Simulation summary

Compound  Symmetry  Method  V/N [Å³ per atom]  measured
Ba3MgTa2O9  P-3m1  MS2  13.6  volume = 13.65 Å³/atom (diffraction)
orthorhombic KVO$_{3}$  Pbcm, No. 57  B3LYP  16.8  volume = 15.87 Å³/atom (diffraction)
monoclinic Pb$_{2}$NbO$_{2}$(SeO$_{3}$)$_{2}$Cl  P2$_{1}$, No. 4  rev-vdW-DF2  16.6  volume = 16.40 Å³/atom (293 K, diffraction)
tetragonal Mo5Si3  I4/mcm  RPBE  14.6  volume = 14.17 Å³/atom (diffraction)
weissbergite (TlSbS$_{2}$)  -  PBE0  28.7  volume = 26.66 Å³/atom (diffraction)
scheelite LiGdF$_{4}$  -  r²SCAN+D4  12.3  -
cubic RbBH$_{4}$  F$\bar{4}$3m, No. 216  RPBE  16.2  -
Th3P4-type La$_{3}$Se$_{4}$  -  revPBE  27.5  volume = 26.56 Å³/atom (diffraction)
cubic ZnS$_{2}$  Pa$\bar{3}$, No. 205  SCAN  17.4  -
tetragonal SnF$_{4}$  I4/mmm, No. 139  HSE06+D3  13.2  volume = 13.01 Å³/atom (diffraction)
forsterite (Mg$_{2}$SiO$_{4}$)  Pnma, No. 62  optB88-vdW  10.5  volume = 10.34 Å³/atom (diffraction)
monoclinic Pt$_{5}$Se$_{4}$  P2$_{1}$/c, No. 14  r²SCAN-L  19.3  volume = 18.35 Å³/atom (diffraction)